DFT results

N12 gives GaInN2 in Cc, no. 9 a calculated largest gap near EF of 0.734 eV and a calculated occupied-unoccupied gap of 0.734 eV. In experiments on In0.5Ga0.5N (alloy, wurtzite, P63mc), the band gap is 1.75 eV (film, 295 K, optical absorption).
HISS predicts that AlSc3Y2N6 in C2, no. 5 has a calculated largest gap near EF of 1.938 eV and a calculated occupied-unoccupied gap of 1.938 eV.
mBJ gives substitutional vanadium on the tungsten site in barium zinc tungstate in Fm-3m, no. 225 (substituted fraction x = 1/4) a calculated largest gap near EF of 2.617 eV and a calculated occupied-unoccupied gap of 0.000 eV.
HSE06 gives Pb_Lu in zircon-type lutetium orthovanadate (substituted fraction x = 1/6) a calculated largest gap near EF of 2.309 eV and a calculated occupied-unoccupied gap of 0.000 eV. Measurements on undoped LuVO4 (I41/amd) find a band gap of 3.79 eV (normal-incidence reflectance maximum).
HSE06 gives V_Br× (site 1 of 2) in ReCs2FBr5 in I4mm, no. 107 (36-atom supercell) (remark: not the ground state; doubtful) a calculated largest gap near EF of 1.514 eV.
DD-RSH-CAM predicts that W_Y in A-type yttrium oxide (substituted fraction x = 1/18) (remark: doubtful) has a calculated largest gap near EF of 4.339 eV. Measurements on undoped Y2O3 (cubic, Ia-3) find a band gap of 5.6 eV.
r²SCAN predicts that Li substituting for Mg in MgZn2O3 in P21/m (1 in 4) has a calculated largest gap near EF of 2.684 eV and a calculated occupied-unoccupied gap of 0.000 eV. As measured, MgZn2O3 (alloy, P63mc) has a band gap of 3.99 eV (film, optical transmission).
optB88-vdW predicts that a neutral S-on-Se antisite in Rb4SSe in P4/mmm (48-atom cell) has a calculated largest gap near EF of 1.716 eV and a calculated occupied-unoccupied gap of 1.716 eV.